Simulation summary

AlIn$_3$N$_4$ (P$\bar{4}$3m, No. 215) (biaxially strained by +1% in the (001) plane) was studied in PBE0, where its computed band gap E$_g$ equals 2.13 eV.
Within r²SCAN, ZnMg$_3$O$_4$ (R$\bar{3}$m, No. 166) (ε_[0001] = -0.5%, uniaxial) is found to have a computed band gap E$_g$ of 4.15 eV.
Within HSE, ZnCsP (P6$_3$/mmc, No. 194) is found to have a computed band gap E$_g$ of 1.10 eV.
AlBN2 (Pmc21) (-1% biaxial strain in the (001) plane) was studied in HSE, where its computed band gap E$_g$ equals 5.61 eV.
Within r²SCAN, Pb$_3$SiGe$_8$ (P1, No. 1) is found to have a computed band gap E$_g$ of 0.00 eV.
Within DSH, PbTlTeBr (R3m, No. 160) is found to have a computed band gap E$_g$ of 1.54 eV.
Within r²SCAN, SnSi$_3$ (Cmcm, No. 63) (biaxially strained by -2% in the (001) plane) is found to have a computed band gap E$_g$ of 0.00 eV.
Within LDA, Ga$_3$InP$_4$ (P3m1, No. 156) is found to have a computed band gap E$_g$ of 0.84 eV.
Al$_4$GaInP$_2$As$_4$ (Cm, No. 8) (biaxially strained by +2% in the (100) plane) was studied in LC-ωPBE, where its computed band gap E$_g$ equals 6.33 eV.
Within PBEsol+D3(BJ)+SOC, AlCuSeS (Pm, No. 6) is found to have a computed band gap E$_g$ of 2.50 eV.
Within HSE12s, CrRbSe$_2$ (R3m, No. 160) is found to have a computed band gap E$_g$ of 1.51 eV.
Within GGA-PBEsol, AlInSbBi (Pmm2, No. 25) is found to have a computed band gap E$_g$ of 0.00 eV.
Within vdW-DF3-opt2, Au$_2$NiSi (I4/mmm, No. 139) is found to have a computed band gap E$_g$ of 0.00 eV.
Within OFR2, Au$_9$Pd$_2$Li (P$\bar{3}$m1, No. 164) is found to have a computed band gap E$_g$ of 0.00 eV.
Within WC, Mg2OS (Pmmn) (+1.6% biaxial strain in the (001) plane) is found to have a computed band gap E$_g$ of 3.04 eV.
BaO (F$\bar{4}$3m, No. 216) was studied in DD-r²SCANH, where its computed band gap E$_g$ equals 4.69 eV. As measured, BaO (Fm-3m) has a band gap of 4.2 eV (single crystal).
Within HSEsol, Ag$_5$Co (Cmmm, No. 65) (cell parameters taken from PtAg$_5$) is found to have a computed band gap E$_g$ of 0.00 eV.
Within HSE12, PbSe (P6$_3$mc, No. 186) is found to have a computed band gap E$_g$ of 0.53 eV. In experiments on PbSe (Fm-3m), the band gap is 0.27 eV (powder, diffuse reflectance).
Within HISS, Sn$_2$Al$_2$Se$_3$S (Fmm2, No. 42) (ε_[010] = -3%, uniaxial) is found to have a computed band gap E$_g$ of 0.00 eV.
Within MN12-SX, SrMgSF2 (P4mm) is found to have a computed band gap E$_g$ of 4.06 eV.
AlGa$_3$AsSb$_3$ (Cm, No. 8) was studied in vdW-DF-cx, where its computed band gap E$_g$ equals 0.16 eV.
Within LDA, Cu2TiAs2 (P-3m1) is found to have a computed band gap E$_g$ of 0.00 eV.
NbLu$_2$LiO$_6$ (R3, No. 146) (cell parameters taken from LiLa$_2$NbO$_6$) was studied in optB86b-vdW, where its computed band gap E$_g$ equals 3.16 eV.
RuLuCsH$_6$ (F$\bar{4}$3m, No. 216) was studied in LDA, where its computed band gap E$_g$ equals 1.73 eV.
Within GW (G₀W₀@HSE06), InGaSTe2 (Cc) (-0.5% biaxial strain in the (001) plane) is found to have a computed band gap E$_g$ of 2.52 eV.
Within LDA, Mn2Ge (P63/mmc) is found to have a computed band gap E$_g$ of 0.00 eV.
Within rSCAN, Zn6S3Se2Te (P3m1) (+0.75% biaxial strain in the (0001) plane) is found to have a computed band gap E$_g$ of 0.77 eV.
Within GW (G₀W₀@r²SCAN), Ba2In2O5 (I-42m) is found to have a computed band gap E$_g$ of 2.94 eV. In experiments on Ba2In2O5 (Ima2), the optical gap is 2.94 eV (at an unstated temperature, by diffuse reflectance spectroscopy, on a polycrystal).
Rh2CuGa (Fm-3m) (on the lattice of Rh2CuSn) was studied in r²SCAN+rVV10, where its computed band gap E$_g$ equals 0.00 eV.
Within HSE, SiC (Imm2, No. 44) is found to have a computed band gap E$_g$ of 1.27 eV. Experimentally, SiC (phase not stated) has a band gap of 3.2 eV.
BiCu$_4$Pd (F$\bar{4}$3m, No. 216) (cell parameters taken from PdCu$_4$Sb) was studied in r²SCAN-L, where its computed band gap E$_g$ equals 0.00 eV.
CuPd$_2$Fe (Fmmm, No. 69) was studied in HSE, where its computed band gap E$_g$ equals 0.00 eV.